Q: What does hybrid DFT (HSE06) give for the Ba_Sr defect in Sr2IrPt3Ge4 (space group C222) (substituted fraction x = 1/6)?
A: The density of states N(E) averaged over approximately EF ± 0.4 eV is 0.337 states/eV per atom.

Task: estimate the hybrid DFT (HSE06) result for gupeiite (Fe3Si).
Answer: density of states N(E) averaged over approximately EF ± 0.4 eV 0.584 states/eV per atom, spin polarisation near the Fermi level -61.15 % and largest atomic spin magnetic moment 2.918 μ_B
Measurements on it find an ordered moment of 1.35 μB (DO3 ordered, for Fe, polarized neutron diffraction).

Q: What does TM give for the Sc_Ir defect in B2 IrAl (3.12% Sc doping)?
A: The density of states N(E) averaged over approximately EF ± 0.4 eV is 0.361 states/eV per atom.

Q: What does DFT (PBEsol) give for ordered Sn0.4Ge0.6 (space group C2/m)?
A: The density of states N(E) averaged over approximately EF ± 0.4 eV is 0.125 states/eV per atom.